Simulation summary

Calculations on alpha-Zn2BaAs2 with r2SCAN+D4 yield a formation energy of -0.84 eV atom⁻¹.
Calculations on chalcopyrite lithium indium telluride with r2SCANh yield a formation energy of -0.83 eV atom⁻¹.
Calculations on beta-cadmium tellurite [#62] with r2SCAN meta-GGA yield a formation energy of -1.24 eV atom⁻¹. In the lab, CdTeO3 (amorphous) shows a formation enthalpy of -618 kJ/mol.
With r2SCAN meta-GGA, we obtain for antimony pentoxide [#15] a formation energy of -1.43 eV atom⁻¹. As measured, it has a formation enthalpy of -971.9 kJ/mol (298 K, Barin thermochemical tables).
With BEEF-vdW, we obtain for ZrCuRbSe3 [#63] a formation energy of -1.13 eV atom⁻¹.
Calculations on lanthanum hafnate pyrochlore with DFT (PBEsol) yield a formation energy of -3.60 eV atom⁻¹.
Calculations on C15 Mo2Zr [#227] with OFR2 yield a formation energy of -0.14 eV atom⁻¹. Measurements on it find a formation enthalpy of -17.4 kJ/mol, or -0.06011 eV/atom (powder, high-temperature direct synthesis calorimetry).
With B3LYP, we obtain for sodium metasilicate [#36] a formation energy of -2.57 eV atom⁻¹. Experiment gives it a formation enthalpy of -1600 kJ/mol (298 K, Kubaschewski's thermochemical tables).
Calculations on farringtonite magnesium phosphate with r2SCANh yield a formation energy of -2.88 eV atom⁻¹. Experiment gives it a formation enthalpy of -3780.7 kJ/mol (298 K).
Calculations on orthorhombic palladium disulfide with r2SCAN meta-GGA yield a formation energy of -0.35 eV atom⁻¹. In experiments on PdS2 (Pbca), the formation enthalpy is -0.2702 eV/atom (298 K).
With MACE-MPA-0 (a learned potential that was trained on PBE), at its own relaxed structure and not DFT's, we obtain for rutile-type osmium dioxide a formation energy of -0.82 eV atom⁻¹. In experiments on it, the formation enthalpy is -70.4 kcal/mol (298 K).
With vdW-DF3-opt2, we obtain for Ag7PbP3S12 [P21/c] a formation energy of -0.23 eV atom⁻¹.